Task: estimate the MACE-MPA-0 (machine-learned potential) result for SrSi2 (I41/amd).
Answer: average volume per atom 22.7 A^3/atom
Experiment gives it a volume of 22.63 Å³/atom (diffraction).

Task: estimate the DFT (PBEsol) result for ordered ZnSe0.25S0.75 (P-43m, #215).
Answer: average volume per atom 19.9 A^3/atom

Q: What does PET-OMat-S (machine-learned potential) give for CoNiB2 (P21/m, #11)?
A: The average volume per atom is 7.9 A^3/atom.

Task: estimate the rev-vdW-DF2 result for In4Sb3N (P-43m, #215).
Answer: average volume per atom 30.4 A^3/atom

Q: What does PET-OMat-S (machine-learned potential) give for HfZrCN (P4/mmm, #123)?
A: The average volume per atom is 12.3 A^3/atom.

Task: estimate the PET-OMat-S (machine-learned potential) result for Ni2B (I4/mcm, #140).
Answer: average volume per atom 8.7 A^3/atom
In the lab, it shows a volume of 8.82 Å³/atom (diffraction).

Task: estimate the DFT (PBEsol) result for ordered PbS0.6Se0.2Te0.2 (R3m, #160).
Answer: average volume per atom 27.6 A^3/atom

Q: What does PET-OMat-S (machine-learned potential) give for MoFeP (Pnma)?
A: The average volume per atom is 12.1 A^3/atom.

Q: What does MACE-MPA-0 (machine-learned potential) give for rock-salt TlBr?
A: The average volume per atom is 38.8 A^3/atom.
When TlBr (Pm-3m) is measured, the volume is 31.52 Å³/atom (diffraction).

Q: What does SevenNet-l3i5+D3(BJ) (machine-learned potential) give for ordered In0.5Al0.5As0.125P0.375Sb0.5 (R3m, #160)?
A: The average volume per atom is 27.8 A^3/atom.

Task: estimate the r2SCAN meta-GGA result for HgGa2Se4 (C2).
Answer: average volume per atom 26.2 A^3/atom

Task: estimate the DFT (PBEsol) result for Ga3As2Sb (I-4m2, #119).
Answer: average volume per atom 24.6 A^3/atom